Computed values

When undoped MgTe (β, wurtzite, P63mc) is measured, the band gap is 3.49 eV (direct).
Q: What does HSE03 give for arsenic at the tellurium position in wurtzite MgTe (1 in 18)?
A: The calculated widest band gap in the vicinity of the Fermi level is 2.701 eV, the calculated ε(lowest unoccupied) − ε(highest occupied) is 0.153 eV and the highest spin magnetic moment among all atomic sites is 0.235 Bohr magnetons.

Q: What does PET-OMAD-S (machine-learned potential) give for YV6Sn6 (space group P6/mmm)?
A: The formation enthalpy is -0.29 eV/atom.

Q: What does GGA-PBE give for palladium at the copper position in Cu2InAlO4 (space group C2/m) (12.5% Pd)?
A: The net spin magnetization integrated over the cell is 0.999 Bohr magnetons and the highest spin magnetic moment among all atomic sites is 0.401 Bohr magnetons.

Q: What does GGA-PBEsol give for ZrGeO4 (space group Cmmm)?
A: The polycrystalline transverse sound velocity is 4.348 km/s and the Debye temperature (elastic) is 646.6 K.

In the lab, MgTiO3 (R-3) shows a formation enthalpy of -1570 kJ/mol (298 K, Kubaschewski's thermochemical tables).
Task: estimate the r²SCAN result for geikielite (MgTiO3) (remark: doubtful: it includes the strain energy of another functional's geometry).
Answer: formation enthalpy -3.29 eV/atom

Task: estimate the GGA-PBEsol result for CoNiGeSi (space group Pmn21).
Answer: cell parameter a 3.217 Å, cell parameter along the b axis 5.245 Å, unit-cell edge length c 5.786 Å, calculated density 7.427 g/cm³, average distance from each atom to its closest neighbor 2.280 Å and minimum atomic pair distance r_min 2.237 Å

Q: What does r2SCAN+rVV10 give for SiGeO4 (space group P63)?
A: The me* is 0.53 mₑ.

When LiI (Fm-3m) is measured, the electron affinity is 1.4 eV.
Q: What does PBEsol+D3 give for a (110) slab of rock-salt LiI (8.5 Å film)?
A: The electron affinity χ is 1.76 eV.

Task: estimate the PET-MAD-S 1.6 (machine-learned potential) result for Ta2WMo3 (space group Amm2).
Answer: lowest optical phonon frequency at Γ (imaginary shown as negative) 101.9 1/cm

Task: estimate the rev-vdW-DF2 result for neutral hydrogen in an interstitial position in AlIn3O6 (space group R3) (40-atom cell, from the pure elements) (remark: doubtful: it includes the strain energy of another functional's geometry).
Answer: formation enthalpy 0.85 eV

As measured, AgCl (Fm-3m) has an electron affinity of 3 eV.
Q: What does GGA-PBE give for a (001) slab of rock-salt AgCl (space group Fm-3m) (14.0 Å film)?
A: The electron affinity χ is 4.51 eV.

Experiment gives PtSi (Pnma) a volume of 14.79 Å³/atom (diffraction).
Task: estimate the GGA-PBEsol result for orthorhombic PtSi.
Answer: V/N 14.9 Å^3/atom

Q: What does r2SCAN+D4 give for tellurium at the iodine position in demicheleite-(I) (BiSI) (1 in 8) (remark: doubtful: it includes the strain energy of another functional's geometry)?
A: The substitution energy is 1.80 eV.

Task: estimate the GGA-PBEsol result for W2TeMoO12 (space group Pmmm).
Answer: mean Te–neighbor distance (6 nearest neighbors) 1.901 Å

Q: What does PBE+D3(BJ) give for a neutral lead-on-bismuth antisite (site 1 of 2) in kochkarite (PbBi4Te7) (36-atom cell, from the pure elements)?
A: The formation enthalpy is 0.27 eV.

Experiment gives ZnO (Fm-3m) a bulk modulus of 202.5 GPa (powder, 300 K, high-pressure X-ray diffraction).
Q: What does PET-OMat-S (machine-learned potential) give for rock-salt ZnO?
A: The bulk modulus is 160 GPa.